DFT results

[EAM (force field)] hcp Pd: average volume per atom = 14.8 Å3/atom [measured: Pd (Fm-3m): volume = 14.71 Å³/atom (diffraction)]
[PET-MAD-S 1.6 (machine-learned potential)] orthorhombic Sn2Mg2STe3 (Pmmm): average volume per atom = 27.5 Å3/atom
[DFT (PBE)] trigonal Sn2Ge5Si5 (P3m1), +3% uniaxial strain along [11-20]: average volume per atom = 24.7 Å3/atom
[DFT (PBEsol)] monoclinic NbTaHf6C8 (C2/m), -4.5% biaxial strain in the (001) plane: average volume per atom = 11.2 Å3/atom
[PET-OMat-S (machine-learned potential)] trigonal In6PAs4Sb (P3m1): average volume per atom = 30.2 Å3/atom
[MACE-MPA-0 (machine-learned potential)] tetragonal TaBaO3 (P4/mmm), at 4 GPa: average volume per atom = 13.8 Å3/atom
[PET-OMat-S (machine-learned potential)] galena (PbS) (Fm-3m), +1.5% uniaxial strain along [001]: average volume per atom = 27.4 Å3/atom [measured: unstrained PbS (Fm-3m): volume = 25.86 Å³/atom (120 K, diffraction)]
[DFT-LDA] B2 W0.5Mo0.5 (Pm-3m): average volume per atom = 15.3 Å3/atom
[DFT-LDA] tetragonal FeCdO2 (P4/mmm): average volume per atom = 11.0 Å3/atom
[MACE-MPA-0 (machine-learned potential)] trigonal ordered Ge0.25Si0.75O2 (P3), -0.8% uniaxial strain along [0001]: average volume per atom = 16.7 Å3/atom
[DFT (PBEsol)] orthorhombic ordered Si0.5Ge0.5 (Iba2), +2.4% biaxial strain in the (001) plane: average volume per atom = 20.1 Å3/atom
[revPBE] rock-salt VN (Fm-3m): average volume per atom = 8.9 Å3/atom [measured: volume = 8.79 Å³/atom (diffraction)]